DFT results

HfPdCu (space group P4/nmm), neutral Pd on the Hf site (PdHf), cell size N_atoms = 24
functional: HSE12s
DOS near EF (about ±0.4 eV): 0.381 states/eV per atom

In₂Ga₂SSe₃ (space group Pm), 2D form, 2-layer-thick film
functional: PBEsol+D3(BJ)
remark: doubtful
EA: 4.45 eV

In2AlAs2Sb (space group P1), neutral As vacancy (site 3 of 4), 24-atom cell, from the pure elements
functional: LDA
remark: doubtful: it includes the strain energy of another functional's geometry
defect formation enthalpy ΔHf: 2.27 eV

Ti₂Ir₂Co₂GaAl (space group P4̄m2), neutral Co on the Ti site (CoTi) (site 2 of 2), cell size N_atoms = 32
functional: r2SCAN
DOS near EF (about ±0.4 eV): 0.325 states/eV per atom
DOS spin polarization near EF: 57.65 %
cell spin magnetic moment: 10.99 μB
maximum spin magnetic moment on a single atom: 2.028 μB

BaGa₂Se₄ (space group Cccm), P substituting for Se (PSe) (site 1 of 2), site fraction 1/16
functional: PBEsol+D3
remark: doubtful: it includes the strain energy of another functional's geometry
ΔE_sub: 2.35 eV

TiMnRhCo (space group F-43m)
functional: r2SCAN
DOS near EF (about ±0.2 eV): 0.369 states/eV per atom
mean Fermi velocity ⟨vF⟩: 3.338 10⁵ m/s
DOS spin polarization near EF: 66.29 %
maximum spin magnetic moment on a single atom: 3.709 μB

BaNi4Ga6 (space group P-6m2), neutral Ni vacancy (8-fold site), 33-atom cell
functional: r2SCAN
mean radial displacement of the defect's first coordination shell (positive outward): 0.087 Å
maximum displacement of a host atom from its unrelaxed position: 0.262 Å

In₂AlNAs₂ (space group P3m1)
functional: PBEsol
θD^el: 281.4 K

HfZrZn4 (space group F-43m), neutral Zn vacancy, 24-atom cell
functional: HSE06
DOS near EF (about ±0.4 eV): 0.787 states/eV per atom

NiAs-type PtSn (space group P6₃/mmc), Zn substituting for Sn (ZnSn), site fraction 1/24
functional: r2SCAN+SOC
remark: doubtful: it includes the strain energy of another functional's geometry
ΔE_sub: 0.44 eV

ordered Sn₀.₈Ge₀.₂Te (space group I4), (110) surface, 13.9 Å thick film
functional: HSE06
EA: 3.44 eV

Cu₃AsS₄ (space group Pmn2₁)
functional: HSE06
remark: doubtful: the result may owe much to the strain of another method's geometry
computed electronic gap between occupied and empty levels: 0.976 eV

Sr2NiCu, (10-10) film, about 7 Å thick (on the ordered crystal's own axes), with Co for the outermost Cu
functional: PBEsol
vacuum work function: 2.92 eV

germanium(II) oxide, Al substituting for Ge (AlGe) in a sheet, 25% Al substitution
functional: r2SCAN
remark: doubtful
ionisation energy: 4.17 eV

V₄AuCuC₂ (space group P6̄m2), (112̄0) surface, 5.8 Å thick film
functional: PBEsol
surface energy: 2.83 J/m2

ScIn₃AlN₅ (space group Imm2)
functional: r2SCAN
volume per atom: 14.2 A^3/atom

MnPd9Au2 (space group P4/mmm), Cd substituting for Au, 1 in 8
functional: PBEsol
DOS near EF (about ±0.4 eV): 1.083 states/eV per atom
DOS spin polarization near EF: 5.16 %
cell spin magnetic moment: 20.61 μB
maximum spin magnetic moment on a single atom: 3.933 μB

RuBiAs (space group P2₁/c), (010) surface, 9.7 Å thick film
functional: SevenNet-0 (machine-learned potential)
surface energy: 0.74 J/m2

4Hb-tantalum(IV) selenide (space group P6₃/mmc)
functional: rVV10
length of lattice vector a: 3.515 Å
observed: a = 3.455, c = 25.149 Å (diffraction)

Hf₂BC₃ (space group Imm2)
functional: MACE-MPA-0 (machine-learned potential)
compression modulus: 252 GPa

HfNb2Ga2 (space group P4/mbm), (100) surface, 10.5 Å film
functional: r2SCAN
DOS near EF (about ±0.2 eV): 0.930 states/eV per atom

ordered GaTe₀.₅S₀.₅ (space group Cm)
functional: LDA
computed largest spacing between adjacent energy levels near the Fermi level: 1.066 eV
computed electronic gap between occupied and empty levels: 1.066 eV

SrZn2P2 (space group P-3m1), (11-20) surface, 6.1 Å film
functional: HLE16
ionisation energy: 4.92 eV
observed: SrZn2P2 (P-3m1): ionisation energy = 5 eV (powder, photoelectron yield spectroscopy)

Sr₃Sn₂O₇ (space group Cmcm), K substituting for Sr (KSr) (5-fold site), site fraction 1/12
functional: HSE06
remark: doubtful: the run may have ended in a false, metastable or unconverged electronic or spin state
computed largest spacing between adjacent energy levels near the Fermi level: 3.713 eV
computed electronic gap between occupied and empty levels: 0.000 eV
maximum spin magnetic moment on a single atom: 0.196 μB

Mg4Y3Cu2 (space group C2/m), (001) surface, 7.6 Å film
functional: PBEsol
computed bandgap energy: 0.00 eV

In7As5Sb2 (space group C2/m), S substituting for Sb, 1 in 4
functional: r2SCAN
DOS near EF (about ±0.4 eV): 0.428 states/eV per atom

Nb₄InC₂Se (space group P6̄m2), (112̄0) surface, 6.5 Å thick film
functional: HSE06
computed bandgap energy: 0.00 eV

BaNi₂P₂O₈ (space group R3̄), Ge substituting for P (GeP), site fraction 1/8
functional: PBEsol+DMFT
remark: not the ground state
largest persistent d-electron local moment in the paramagnet: 1.872 μB
largest instantaneous d-shell moment m_inst: 1.906 μB

ZrMoO₄ (space group I4₁/amd)
functional: PBEsol+SOC
magnetization M: 0.33 μ_B/atom

hcp aluminium (space group P6₃/mmc), substitutional Ga (GaAl), site fraction 1/48
functional: r2SCAN+SOC
ΔE_sub: 0.23 eV

SrPdNiAl₅ (space group Imm2)
functional: PET-OMat-S (machine-learned potential)
arithmetic mean of the Voigt and Reuss shear moduli: 42.06 GPa
Hill Young's modulus EH: 106.1 GPa
VRH Poisson's ratio: 0.262
aggregate compressional wave velocity VP: 5.466 km/s
polycrystalline shear wave velocity: 3.105 km/s
θD^el: 389.0 K

Hg₄Zn₅CdS₆Te₄ (space group Cm)
functional: r2SCAN+SOC
remark: doubtful: it includes the strain energy of another functional's geometry
ΔEf: -0.50 eV per atom